Calculated properties

AM05 gives ordered ZnS₀.₈Te₀.₂ in No. 119 a formation energy per atom of -0.6 eV per atom.
DFT (PBE) gives RuRhCoAl3 in Amm2 (remark: doubtful: it includes the strain energy of another functional's geometry) a formation energy per atom of -0.8 eV per atom.
DFT (PBE) predicts that Sc₃AlGaN₅ in No. 44 has a formation energy per atom of -1.3 eV per atom.
rVV10 gives a sheet of Sc2Se2Te in R-3m (1 layer) a formation energy per atom of -1.4 eV per atom.
revPBE+D3(BJ) predicts that ordered Cd₀.₅Zn₀.₅Te in No. 122 has a formation energy per atom of -0.3 eV per atom.
PBE+D3(BJ) gives AgPS3 in C2/m a formation energy per atom of -0.3 eV per atom.
revPBE gives Co₂PtAl in No. 47 (remark: doubtful: it includes the strain energy of another functional's geometry) a formation energy per atom of -0.2 eV per atom.
DFT (PBE) gives CaPbTi₂O₅S in No. 38 a formation energy per atom of -2.5 eV per atom.
SCAN gives In₄Ga₂P₃As₃ in No. 156 (remark: doubtful: it includes the strain energy of another functional's geometry) a formation energy per atom of -0.3 eV per atom.
DFT (PBEsol) gives orthorhombic NiGe in No. 62 (remark: doubtful: it includes the strain energy of another functional's geometry) a formation energy per atom of -0.4 eV per atom.
DFT-LDA gives K₂Ag₄S₃ in No. 12 (remark: doubtful: it includes the strain energy of another functional's geometry) a formation energy per atom of -0.5 eV per atom.
SevenNet-0 (machine-learned potential) gives BaSrZrTiO₆ in No. 82 a formation energy per atom of -3.2 eV per atom.
DFT (PBEsol) predicts that PbGeSSe in No. 31 has a formation energy per atom of -0.4 eV per atom.
DFT (PBE) predicts that LiGaSeS in No. 8 has a formation energy per atom of -0.9 eV per atom.
DFT-LDA gives B11 TiCu (remark: doubtful: it includes the strain energy of another functional's geometry) a formation energy per atom of -0.1 eV per atom. Experimentally, it has a formation enthalpy of -22.25 kJ/mol (calorimetry).
PBEsol+D3(BJ) predicts that beta-AlF₃ (remark: doubtful: it includes the strain energy of another functional's geometry) has a formation energy per atom of -3.5 eV per atom. In the lab, AlF3 (hexagonal, R-3c) shows a formation enthalpy of -1504.1 kJ/mol (298 K).